Simulation summary

PdPt3Ni4Si8 [Pm], at 5 GPa by RPBE → theoretical electronic band gap 0.00 eV
VCl3 [R-3] by HSE (remark: not the ground state) → theoretical electronic band gap 0.00 eV [expt.: VCl3 (R-3): band gap = 2.08 eV (film, 1 layer, 4.3 K, scanning tunnelling spectroscopy)]
NiAs-type SnCu by r²SCAN → theoretical electronic band gap 0.00 eV
ordered KCd₀.₅Hg₀.₅Cl₃ [P4/mmm, no. 123], at a pressure of 1.5 GPa by GGA-PBE → theoretical electronic band gap 0.41 eV
FeOCl (iron(III) oxychloride) [P2/c, no. 13], -0.5% strain applied along the [100] axis by LDA → theoretical electronic band gap 0.27 eV [expt.: unstrained FeOCl (Pmmn): band gap = 1.9 eV]
ordered NiGe₀.₅Si₀.₅ [Pmm2, no. 25], +2.4% strain applied along the [100] axis by LDA → theoretical electronic band gap 0.00 eV
InGaAl2Sb4 [Cm] by HSE06@PBE → theoretical electronic band gap 0.74 eV
LiPSe₂ [Cc, no. 9], in the LiAsSe₂ lattice by HSE06@PBE → theoretical electronic band gap 1.62 eV
wurtzite H₄NF, +0.5% isotropic strain within the (0001) plane by HSE06@PBE → theoretical electronic band gap 8.13 eV
PtSSe [P3m1, no. 156], P3m1 ordering, 40% unlike pairs by r²SCAN → theoretical electronic band gap 0.00 eV
B4 magnesium monoxide, in the ZnO lattice by HSE03 → theoretical electronic band gap 5.05 eV [expt.: unstrained MgO (rock salt, Fm-3m): band gap = 7.83 eV]
InCuTa₂O₆ [R32, no. 155] by GGA-PBE (remark: doubtful: the gap is so narrow that the bands may be crossed or inverted) → theoretical electronic band gap 0.06 eV
SnSi2 [C2/m], on the lattice of GeSi2 by AM05 → theoretical electronic band gap 0.00 eV
brannerite-type zinc metavanadate by r²SCAN → theoretical electronic band gap 2.46 eV [expt.: band gap = 2.09 eV (powder, diffuse reflectance)]
ordered SnS₁.₅Se₀.₅ [P3m1, no. 156], under biaxial strain of -3.6% in the (0001) plane, other dimensions fixed by PBEsol+D3 → theoretical electronic band gap 0.19 eV
Li6NiCl8 [Fm-3m] by GGA-PBE → theoretical electronic band gap 1.22 eV
ordered Zr₀.₅Ti₀.₅Si [P2/m, no. 10] by optB86b-vdW → theoretical electronic band gap 0.00 eV
SnPtSe₂S₂, two-dimensional structure, both in-plane lattice constants changed by +4.5% by HSE06@PBE (remark: doubtful: the step to a band edge, which was taken from another method's bands, may not hold here) → theoretical electronic band gap 1.65 eV
L10 FeNi [P4/mmm], +1% biaxial strain in the (001) plane by AM05 → theoretical electronic band gap 0.00 eV
TiSiC₂ [P3m1, no. 156] by HSE → theoretical electronic band gap 1.67 eV
zinc blende Si₀.₅Ge₀.₅, under biaxial strain of -2.25% in the (001) plane, other dimensions fixed by HSE → theoretical electronic band gap 0.95 eV [expt.: Si0.5Ge0.5 (alloy, amorphous): optical gap = 1.45 eV (film, hydrogenated a-Si,Ge:H, about 50 at.% Ge, glow discharge, Tauc plot)]
α-trisilicon tetranitride by HSE06@PBE → theoretical electronic band gap 6.10 eV [expt.: optical gap = 5.6 eV (powder, diffuse reflectance edge)]
GeOSe [P4/nmm], on the lattice of ZrOSe by GGA-PBEsol → theoretical electronic band gap 0.00 eV
ordered Mo₀.₂₅W₀.₇₅Te₂ [Pm, no. 6], -3.6% strain applied along the [100] axis by PBE+D3(BJ) → theoretical electronic band gap 0.00 eV